First-principles data

Q: What does r2SCAN give for thortveitite-type indium pyrosilicate (-2% uniaxial strain parallel to [001])?
A: The cell volume per atom is 11.9 Å³ per atom.
Experiment gives unstrained In2Si2O7 (C2/m) a volume of 11.89 Å³/atom (300 K, diffraction).

Q: What does HSE06 give for Si5C (P3m1) (under biaxial strain of -1.6% in the (0001) plane)?
A: The cell volume per atom is 16.2 Å³ per atom.

Q: What does PET-OMat-S (machine-learned potential) give for the Au-Ag-In compound Au4AgIn (C2/m)?
A: The cell volume per atom is 18.6 Å³ per atom.

Task: estimate the optB86b-vdW result for the Nb-Zn-Al compound NbZn2Al (P4/mmm).
Answer: cell volume per atom 15.1 Å³ per atom

Q: What does r2SCAN give for lutetium silver carbide (Lu2AgC) (R-3m)?
A: The cell volume per atom is 19.2 Å³ per atom.

Task: estimate the AM05 result for SrBiS2Cl (C2/m).
Answer: cell volume per atom 29.1 Å³ per atom

Q: What does HSE06 give for In3GaP2Sb2 (C2) (under biaxial strain of +3% in the (100) plane)?
A: The cell volume per atom is 29.2 Å³ per atom.

Task: estimate the r2SCAN result for calcium nickel oxide (CaNi4O8) (R-3m) (under biaxial strain of +0.5% in the (0001) plane).
Answer: cell volume per atom 11.9 Å³ per atom

Q: What does mBEEF give for K2InI5 (C2)?
A: The cell volume per atom is 51.1 Å³ per atom.

Task: estimate the GAM result for the Zr-Pd-Au compound Zr2PdAu (P4/mmm).
Answer: cell volume per atom 19.6 Å³ per atom

Task: estimate the PET-OMAD-S+D3(BJ) (machine-learned potential) result for beryllium zinc sulfide (BeZn4S5) (I-4m2) (under biaxial strain of +2.4% in the (001) plane).
Answer: cell volume per atom 18.0 Å³ per atom

Q: What does PBEsol give for In4P3Sb (R3m)?
A: The cell volume per atom is 27.5 Å³ per atom.